Calculated properties

We ran GGA-PBEsol on sodium iodide (Fm-3m, no. 225) and found that its direction-averaged optical dielectric constant is 3.478, its mean long-wavelength refractive index is 1.865 and its linear birefringence (e-ray index minus o-ray index) is 0.000. Experimentally, it has an electronic permittivity of 2.91 (NaCl type) and a refractive index of 1.85 (single crystal).
We ran optB88-vdW on SiGe (Cm) (at 2 GPa) and found that its volume per atom is 22.4 Å^3/atom.
We ran GGA-PBEsol on ordered Ba₀.₅Sr₀.₅Ti₀.₅Zr₀.₅O₃ (Pmmm, no. 47) and found that its volume per atom is 13.2 Å^3/atom.
We ran GGA-PBE on Zn₃SrO₄ (R-3m, no. 166) and found that its orientationally averaged effective hole mass (harmonic average) is 1.176 m0.
We ran r2SCAN+rVV10 on NiCo₃Si₈ (Pm-3m, no. 221) and found that its volume per atom is 12.5 Å^3/atom.
We ran GLLB-SC on CsCl-type rubidium chloride ((110)-plane biaxial strain: +1%) and found that its electron effective mass m* is 0.41 m0. As measured, unstrained RbCl (Fm-3m) has an electron mass of 1.038 m_e (polaron mass, cyclotron resonance).
We ran HSE06@PBE on ordered CdSe₀.₅Te₀.₅ (P3m1, no. 156) and found that its calculated minimum direct energy gap is 0.936 eV.
We ran HSE06@PBE on tungstenite (tungsten(IV) sulfide) (P6₃/mmc, no. 194) and found that its calculated minimum direct energy gap is 2.293 eV. In the lab, it shows a smallest direct gap of 1.97 eV (spectroscopic ellipsometry).
When MgHgSeTe (R3m) is calculated with PBE+D3(BJ), the enthalpy of formation is -0.55 eV per atom.
When GeBiSbTe₄ (R3m, no. 160) ((0001)-plane biaxial strain: -1.5%) is calculated with rev-vdW-DF2, the unit cell dimension a is 4.256 angstrom, the lattice constant c is 42.05 angstrom, the density ρ is 6.903 g/cm^3, the mean nearest-neighbour (NN) spacing is 3.007 angstrom, the min. Bi–1NN distance is 3.078 angstrom and the largest Bi–ligand distance in the first coordination shell is 3.215 angstrom.
When AlBN2 (P-4m2) (+1% biaxial strain in the (110) plane) is calculated with r2SCAN+D3(BJ), the electron effective mass m* is 0.40 m0.
We ran WC on CoBN₂ (P-6m2, no. 187) (at the lattice parameters of FeBN₂) and found that its total DOS at the Fermi energy is 0.393 states/eV per atom and its Fermi velocity averaged over the Fermi surface is 5.596 10⁵ m/s.
When zinc-blende GaSb (F-43m) is calculated with GGA-PBEsol, the density ρ is 5.563 g/cm^3, the mean nearest-neighbour (NN) spacing is 2.648 angstrom, the unit cell dimension a is 6.115 angstrom and the ⟨d_NN⟩ (Sb site, 4-fold coordination) is 2.648 angstrom. In the lab, it shows a density of 5.619 g/cm³ (sphalerite) and a = 6.12 Å (zincblende, 293 K).
We ran GGA-PBEsol on GaAlB2N4 (P3m1) (+1.5% biaxial strain in the (0001) plane) and found that its electron effective mass m* is 0.65 m0.
We ran PET-OMAD-S (machine-learned potential) on MgSnN2 (P3m1) (at 5 GPa) (remark: without LO-TO splitting) and found that its top zone-centre optical mode is 675 cm⁻¹.
When ordered W₀.₂₅Mo₀.₇₅S₂ (P-6m2, no. 187) is calculated with GGA-PBE (remark: doubtful: it includes the strain energy of another functional's geometry), the enthalpy of formation is -0.90 eV per atom.
When cubic GeTiO₃ is calculated with GGA-PBE, the Voigt–Reuss–Hill shear modulus is 82.67 GPa, the Young's modulus (Voigt–Reuss–Hill average) is 215.3 GPa, the elastic modulus C11 is 311.4 GPa, the elastic modulus C12 is 116.9 GPa and the elastic modulus C44 is 74.16 GPa.
When CuPt-ordered GaP₀.₅As₀.₅ (biaxially strained by +2% in the (0001) plane, cell otherwise fixed) is calculated with GGA-PBEsol, the wavenumber of the lowest-lying optical phonon at the Brillouin zone centre (negative if imaginary) is 69.23 cm⁻¹.
We ran DFT-LDA on ZrAl4Nb3N8 (R3m) (at 10 GPa) and found that its density of states N(E) averaged over approximately E_F ± 0.4 eV is 0.251 states/eV per atom.
When TiSn2S4Se2 (P3m1) (+6.75% shear strain between [1-100] and [0001]) is calculated with DFT-LDA, the calculated band-gap energy is 0.00 eV.
When Nb₂Ba₄O₉ (P-3m1, no. 164) is calculated with SevenNet-l3i5 (machine-learned potential), the volume per atom is 17.7 Å^3/atom.
We ran rSCAN on Sn₂Ni₅Pd (Pmm2, no. 25) (remark: doubtful: it includes the strain energy of another functional's geometry) and found that its enthalpy of formation is -0.17 eV per atom.
We ran GFN1-xTB (tight binding) on SnGeSi (Cm, no. 8) ((001)-plane biaxial strain: +1.6%) and found that its volume per atom is 26.2 Å^3/atom.
When L10 FeNi (P = 9 GPa) is calculated with GGA-PBE, the net spin moment is 1.58 μB/atom. In experiments on Fe0.5Ni0.5 (alloy, Fm-3m) at ambient pressure, the saturation moment per atom is 1.69 μB (experimental value quoted from Swartzendruber et al.).
We ran RPBE on MnCr₃Se₄ (P2/m, no. 10) (ε_[100] = +3.6%, uniaxial) and found that its net spin moment is 0.10 μB/atom.
When Al₂InAsSb₂ (Cm, no. 8) is calculated with MACE-MPA-0 (machine-learned potential), the Voigt–Reuss–Hill shear modulus is 22.63 GPa, the Young's modulus (Voigt–Reuss–Hill average) is 58.98 GPa, the ν_VRH is 0.303, the theoretical Vickers hardness (H_v, empirical model) is 3.417 GPa, the longitudinal sound speed in the polycrystalline material is 4.175 km/s and the isotropic aggregate V_S is 2.219 km/s.
We ran SevenNet-0+D3(BJ) (machine-learned potential) on orthorhombic tridymite (silicon(IV) oxide) (C222₁, no. 20) (+3% strain along [010], no Poisson relaxation) and found that its E(ε) − E(0) is 3.290 meV per atom and its σ_uniaxial (tensile > 0) is 2.436 GPa.
We ran GGA-PBE on HfPbLa₂O₆ (R-3, no. 148) and found that its orientationally averaged effective hole mass (harmonic average) is 0.964 m0.
We ran PET-OMat-S (machine-learned potential) on TiBrCl (F-43m) and found that its configurational energy (P4/nmm ordering taken as zero) is -4.279 meV per atom.
When manganous chloride (P-3m1, no. 164) (at the lattice parameters of NiCl₂) is calculated with rev-vdW-DF2, the highest spin moment of any atom is 4.388 μB.
We ran GGA-PBE on ordered In₀.₄Al₀.₆As (C2, no. 5) ((001)-plane biaxial strain: -1%) and found that its volume per atom is 25.4 Å^3/atom.
We ran GGA-PBEsol on GaCu₂ScO₄ (P-3m1, no. 164) and found that its B_0 is 154 GPa.